DFT results

InAl₂P₃ in P3m1 by GGA-PBE => mean electron mass 0.35 electron masses
Sn3SiO8 in R-3, -0.5% biaxial strain in the (0001) plane by optB88-vdW => hole mass (harmonic mean over directions) 2.804 m_e, energy relative to the unstrained cell 0.794 meV/atom, mean in-plane stress, positive in tension -2.436 GPa
LaMg2Ge2 in P-3m1 by PET-OMat-S (machine-learned potential) => shear modulus (Hill average) 23.17 GPa, Young's modulus (Hill average) 60.36 GPa, elastic constant C11 86.35 GPa, elastic constant C12 36.36 GPa, elastic constant C13 38.84 GPa, elastic constant C33 62.79 GPa
PbSiCSn in P3m1 by r²SCAN => volume 22.3 Å³ per atom
ordered Mg₀.₃₇₅Cd₀.₃₇₅Zn₀.₂₅S in C2/m, P = 1.5 GPa by HSE06@PBE => calculated band gap 1.71 eV
RuCoNiSi₆ in P3m1, P = 5 GPa by GGA-PBE => change in volume -2.970 %
HfZrSi2 in P21/m, +0.5% biaxial strain in the (001) plane by WC => volume 17.2 Å³ per atom
NaI in Fm3̄m by GW (G0W0 from PBE) => calculated band gap 5.57 eV [experimental value: band gap = 5.9 eV (at an uncertain temperature)]